Calculated properties

* TaMnSi₄ (P4/mmm, no. 123): r2SCAN energy of formation -0.26 eV per atom
* Sc₆Hf₈N₁₅ (I4/m, no. 87): r2SCAN bulk modulus 242 GPa
* MgSe (P2/m, no. 10): HSE06 calculated least direct gap 2.89 eV, calculated band gap with spin-orbit coupling 2.82 eV [measured: MgSe (zinc blende, F-43m): band gap = 4.05 eV (300 K)]
* YNi4Sn (F-43m): r2SCAN energy of formation -0.33 eV per atom
* double perovskite Cs₂NaBiBr₆(210) slab: r2SCAN+rVV10 (remark: perhaps lowered by a distortion) surface energy 0.27 J/m²
* LiGdHg₃₀Se₈S₂₄ (Cm, no. 8): r2SCAN+rVV10 (remark: the magnetic order is undecided) net moment 0.11 μB per atom
* Li₂TeO₄ (P4₁22, no. 91): r2SCAN volume 10.8 Å³ per atom [measured: volume = 10.82 Å³/atom (diffraction)]
* La₂W₃O₁₂ (P4̄2₁m, no. 113): HSE06 calculated band gap 5.95 eV
* In(SeO₄)(OH) (P1̄, no. 2): r2SCAN, intrinsic part, bands filled at 300 K spin Hall conductivity in r2SCAN 2 ħ/e S/cm, spin Hall conductivity in r2SCAN with the spin along its own flow 0 ħ/e S/cm
* K₂LiPtF₅ (P4/mmm, no. 123): r2SCAN+rVV10 net moment 0.00 μB per atom
* ZrTaRu₂ (Fm3̄m, no. 225): r2SCAN+rVV10 shear modulus 64 GPa, Young's modulus 177 GPa
* Sr₅Ru₃H₁₆ (R3m, no. 160): r2SCAN volume 12.1 Å³ per atom
* CsZr₂As₃ (R3̄m, no. 166): r2SCAN shear modulus 28 GPa, Young's modulus 73 GPa
* AgBeGaTe₃ (Cc, no. 9), Hᵢ: the study of a defect (r2SCAN+rVV10, against HSE06's band edges) defect's formation energy in mid-gap, under the growth that favours it 1.75 eV
* Ruddlesden–Popper Cs₂SnI₂Cl₂: r2SCAN+rVV10 shear modulus 7 GPa, Young's modulus 18 GPa
* Co3GeAs2 (P-62m): r2SCAN volume 13.9 Å³ per atom
* Pb₂SbF₇ (Cmc2₁, no. 36): HSE06 calculated least direct gap 5.74 eV
* ordered Hg₀.₂₅Zn₀.₇₅S(210) slab (Pmn2₁, no. 31): r2SCAN surface energy 0.41 J/m²
* RbKNa2Bi2Si2O7(CO3)2 (P2): r2SCAN+rVV10 energy of formation -2.10 eV per atom
* MgCdZn2Be4Te8 (P-4): r2SCAN shear modulus 27 GPa, Young's modulus 70 GPa
* TbYPt6 (Fm-3m), (110) surface: r2SCAN+rVV10 work function 4.33 eV
* GaBAs₂ (I4̄2d, no. 122): r2SCAN volume 17.7 Å³ per atom
* Sc₃Ti₂Si₃(101̄0) slab (P6₃/mcm, no. 193): r2SCAN (remark: on the Sc side of (10−10), C next to Sc, H to Sc and Ti) barrier to splitting gaseous CH4 in r2SCAN 0.41 eV, barrier to splitting adsorbed CH4 in r2SCAN 0.63 eV, transition-state energy for splitting CH4 in r2SCAN 0.41 eV
* double perovskite Ba₂YBiO₆: r2SCAN shear modulus 76 GPa, Young's modulus 190 GPa